| Compound | Symmetry | System | Theory | Remark | Result | lab value |
|---|---|---|---|---|---|---|
| GaScYN3 | #156 | - | DFT (PBE) | - | elastic stiffness coefficient c33 357.7 GPa; elastic stiffness coefficient c44 68.02 GPa | - |
| GaS | - | sheet, on the lattice of GaSe | PBE+D3 | - | valence band maximum below the vacuum level 6.07 eV | - |
| Ti2SnBa3O9 | #123 | under 4 GPa | AM05 | - | CBM effective mass 0.63 m₀ | - |
| Ta2Co2Mg2O9 | #165 | - | PBE+U | - | volume per atom 11.1 Å³/atom | - |
| ZnBa2S3 | #174 | - | DFT (PBE) | - | ΔHf -1.36 eV per atom | - |
| RuPd2Pt3Si3 | Amm2 | on the lattice of RuPd2Ni3Si3 | r2SCAN meta-GGA | - | theoretical energy gap 0.00 eV | - |
| Sr3HfRuO7 | I4mm | +0.8% biaxial strain in the (001) plane | MACE-MPA-0 (machine-learned potential) | - | total energy per atom referenced to zero strain 1.338 meV atom⁻¹; average in-plane stress (tensile positive) 1.849 GPa | - |
| AlInYN3 | #107 | - | DFT (PBEsol) | - | hole effective mass (harmonic mean over directions) 0.301 m₀ | - |
| zinc blende GaP | #216 | under uniaxial strain of -1% in the [110] direction | DFT (PBEsol) | without LO-TO splitting | highest phonon wavenumber at q = 0 (without LO–TO splitting) 360 cm⁻¹ | unstrained GaP (zinc blende, F-43m): highest zone-centre phonon = 367 cm⁻¹ (Raman spectroscopy) |
| InBAs2 | #160 | - | PET-OMat-S (machine-learned potential) | - | ΔHf 0.26 eV per atom | - |
| ZrPbO3 | #99 | - | DFT (PBE) | - | volume per atom 15.0 Å³/atom | ZrPbO3 (Pbam): volume = 14.25 Å³/atom (300 K, diffraction) |
| La2RuBiO6 | #146 | under 2.5 GPa | vdW-DF-C09 | - | electronic density of states near the Fermi level (within about 0.2 eV) 0.355 states/eV per atom; spin polarization around the Fermi energy -91.50 %; maximum local spin moment 0.730 Bohr magnetons | - |
| FeNaAs3O9 | #188 | - | PBE+U | - | a-axis lattice constant 6.926 angstrom; lattice constant c 10.31 angstrom | - |
| GeSi5N8 | #166 | (0001)-plane biaxial strain: +1.5% | DFT (PBEsol) | - | out-of-plane strain normal to (0001) -0.378 % | - |
| GeZn2O3 | #156 | - | DFT (PBE) | - | volumetric mass density 5.062 g/cc; avg. NN distance rNN 2.027 angstrom; a-axis lattice constant 3.297 angstrom; lattice constant c 8.760 angstrom; ⟨dNN⟩ (Ge site, 4-fold coordination) 2.239 angstrom | - |
| CdSn2ZnO4 | P4mm | - | r2SCAN meta-GGA | doubtful: it includes the strain energy of another functional's geometry | ΔHf -1.21 eV per atom | - |
| L12 SnPt3 | - | - | PET-OMAD-S (machine-learned potential) | - | Voigt–Reuss–Hill shear modulus 61.08 GPa; Young's modulus (Voigt–Reuss–Hill average) 166.7 GPa; elastic stiffness coefficient c11 269.4 GPa; elastic stiffness coefficient c12 173.2 GPa; elastic stiffness coefficient c44 71.64 GPa; Voigt-Reuss-Hill Poisson ratio ν_VRH 0.365 | - |
| osbornite (TiN) | - | under uniaxial strain of +1% in the [110] direction | PET-OMAD-S (machine-learned potential) | without LO-TO splitting | highest phonon wavenumber at q = 0 (without LO–TO splitting) 539 cm⁻¹ | - |
| In2CuAuO4 | #12 | under uniaxial strain of -1.6% in the [100] direction | vdW-DF | - | theoretical minimum vertical band gap 0.515 eV | - |
| Sn2Fe2Ho | #139 | - | PBEsol+U | - | total magnetic moment per atom 1.80 μB/atom | - |
| Ru2W2GeSi7 | #6 | - | MACE-MPA-0 (machine-learned potential) | - | volume per atom 13.4 Å³/atom | - |
| NiPdSi2 | #26 | under uniaxial strain of +2% in the [001] direction | MACE-MPA-0 (machine-learned potential) | - | volume per atom 13.4 Å³/atom | - |
| SiTi | #225 | -1.5% (001) biaxial strain, out-of-plane dimension fixed | DFT (PBEsol) | - | softest optical mode frequency at q = 0 (negative if unstable) 408.3 cm⁻¹ | - |
| Ga2InAlO6 | #146 | - | MACE-MPA-0 (machine-learned potential) | without LO-TO splitting | highest phonon wavenumber at q = 0 (without LO–TO splitting) 644 cm⁻¹ | - |
| MgGeO2 | #129 | - | r2SCAN+rVV10 | doubtful | hole effective mass (harmonic mean over directions) 1.136 m₀ | - |
| In4NSb3 | #8 | - | DFT (PBEsol) | - | volumetric mass density 6.062 g/cc; avg. NN distance rNN 2.488 angstrom; a-axis lattice constant 14.38 angstrom; cell length b 4.291 angstrom; lattice constant c 7.570 angstrom; angle between the a and c axes of the conventional cell 100.5 deg | - |
| PdRbCsBr5F | #44 | - | rev-vdW-DF2 | doubtful | hole effective mass (harmonic mean over directions) 1.044 m₀ | - |
| Pb2Cd2SnTe5 | R3m | +0.75% biaxial strain in the (0001) plane | PET-OMat-S (machine-learned potential) | - | volume per atom 32.5 Å³/atom | - |
| SiC | #187 | - | DFT (PBE) | - | volume per atom 9.2 Å³/atom | SiC (24-layer polytype, R3m): volume = 10.37 Å³/atom (diffraction) |
| NbTaAg2O6 | #146 | (0001)-plane biaxial strain: -1% | DFT (PBE) | - | total energy per atom referenced to zero strain 1.925 meV atom⁻¹; average in-plane stress (tensile positive) -2.272 GPa | - |
| L12 FeNi3 | #221 | under uniaxial strain of +1% in the [001] direction | MACE-MPA-0 (machine-learned potential) | - | volume per atom 11.2 Å³/atom | unstrained FeNi3 (Pm-3m): volume = 11.14 Å³/atom (diffraction) |
| AlInO3 | #161 | - | PW91 | - | CBM effective mass 0.27 m₀ | - |